Calculated properties

ordered In0.5Ga0.5Te (I222), under 2 GPa pressure
functional: PET-OMat-S (machine-learned potential)
volume per atom: 28.8 Å3/atom

Na2O (P6_3mc)
functional: DFT (r2SCAN)
volume per atom: 14.0 Å3/atom
measured: Na2O (Fm-3m): volume = 14.25 Å³/atom (diffraction)

Nb2WSiGe5 (C2)
functional: PET-MAD-S 1.6 (machine-learned potential)
volume per atom: 15.5 Å3/atom

VGe2 (Pnma)
functional: DFT (PBEsol)
volume per atom: 15.0 Å3/atom

AuAlS2 (R3m)
functional: hybrid DFT (HSE06)
volume per atom: 18.2 Å3/atom

Zr5TaGe4 (P4/m), under biaxial strain of +1% in the (001) plane
functional: DFT (PBEsol)
volume per atom: 18.6 Å3/atom

C6H8O4 (P1), under biaxial strain of +3.6% in the (010) plane
functional: HSE06+D3
volume per atom: 9.0 Å3/atom
measured: unstrained C6H8O4 (P1): volume = 9.21 Å³/atom (293 K, diffraction)

In2Ga3P3Sb2 (R3m)
functional: PET-OMAD-S (machine-learned potential)
volume per atom: 25.4 Å3/atom

Au7In2Ga2 (C2/m), under 10 GPa pressure
functional: hybrid DFT (HSE06)
remark: doubtful: the cell's symmetry or starting geometry may have kept it from a lower structure
volume per atom: 18.2 Å3/atom

Sr2Ni6Sn (C2/m), uniaxial [100] strain of -0.5%
functional: hybrid DFT (HSE06)
volume per atom: 16.7 Å3/atom

RbMnCl3 (P4/mbm), moments aligned in the same direction
functional: LDA+U
volume per atom: 24.0 Å3/atom

FePd3Au (Cmcm)
functional: EAM (force field)
volume per atom: 14.5 Å3/atom

S (C2/c)
functional: rev-vdW-DF2
volume per atom: 25.0 Å3/atom
measured: S (Fddd): volume = 25.52 Å³/atom (diffraction)

AlAsSSe3 (P1), +1.6% uniaxial strain along [010]
functional: hybrid DFT (HSE06)
volume per atom: 27.9 Å3/atom

Cs6O2ClBr (Cmmm)
functional: WC
volume per atom: 35.0 Å3/atom

CsBe4As3 (P4/mmm), uniaxial [001] strain of -3%
functional: PET-MAD-S 1.6 (machine-learned potential)
volume per atom: 18.4 Å3/atom